compound	symmetry	system	theory	remark	result	experiment
MnW2Te4Se2	P3m1	-	rVV10	not the ground state	mean atomic volume 25.5 Å^3/atom	-
Ni2Co3Rh	Amm2	(001) in-plane biaxial strain of +2.4%, no out-of-plane cell relaxation	GGA-PBEsol	-	average DOS within approximately ±0.2 eV of the Fermi level 0.922 states/eV per atom; spin polarization around the Fermi energy -62.39 %; highest spin magnetic moment among all atomic sites 1.827 μ_B; strain energy Es 19.65 meV per atom; half-trace of the in-plane stress tensor (compression negative) 11.58 GPa	-
Pt3LaB	P4mm	-	SCAN	doubtful: it includes the strain energy of another functional's geometry	formation energy -1.05 eV per atom	-
IrAgCo4Ti2	P4/mmm	-	GGA-PBEsol	-	computed Eg 0.00 eV	-
Mn2ZrCSi	Cmcm	spins alternating (100) planes	r²SCAN	-	net magnetic moment μ 0.00 μB per atom	-
Ca4Zn2N2BiSb	P4/mmm	+1.5% shear deformation between [001] and [110]	TM	-	average DOS within approximately ±0.2 eV of the Fermi level 0.098 states/eV per atom; strain energy Es 0.864 meV per atom; τ 0.924 GPa	-
Sb3Te4	P63/m	-	r²SCAN	-	formation energy 0.06 eV per atom	-
CrWN2	Pmm2	-1.6% biaxial strain in the (001) plane	GGA-PBEsol	-	mean atomic volume 8.8 Å^3/atom	-
1T-HfS2	P-3m1	-2% uniaxial strain along [0001]	r2SCAN+D3(BJ)	-	harmonic mean of the directional hole effective masses 0.737 mₑ; strain energy Es 1.317 meV per atom; axial stress under uniaxial loading (tensile positive) -0.872 GPa	-
SrSiVSbO8	P3	-	LC-ωPBE	-	computed Eg 10.21 eV	-
Sr2TeSe2	I4/mmm	-	rMS-RPBEl	-	electron effective mass 0.31 mₑ	-
Ta3B2	P4/mbm	(110) in-plane biaxial strain of -4.5%	rSCAN	-	average DOS within approximately ±0.2 eV of the Fermi level 0.257 states/eV per atom	-
cubic Laves phase Ni2La	-	-	HSEsol	-	mean atomic volume 15.7 Å^3/atom	volume 16.80 Å³/atom (diffraction)
C24H20ClNO2Se2	P-1	-	rVV10	without LO-TO splitting	highest optical phonon frequency at Γ 3122 cm⁻¹	-
K2MgCoH6	P-3m1	-	GGA-PBEsol	-	average DOS within approximately ±0.2 eV of the Fermi level 0.288 states/eV per atom; Hill-averaged shear modulus GH 15.69 GPa; Young's modulus E in the Hill approximation 38.19 GPa; single-crystal elastic constant C11 36.88 GPa; single-crystal elastic constant C12 12.78 GPa; single-crystal elastic constant C13 1.41 GPa	-
InTa7	Cmmm	-	PET-OMat-S (machine-learned potential)	-	wavenumber of the lowest-lying optical phonon at the Brillouin zone centre (negative if imaginary) 84.03 cm⁻¹	-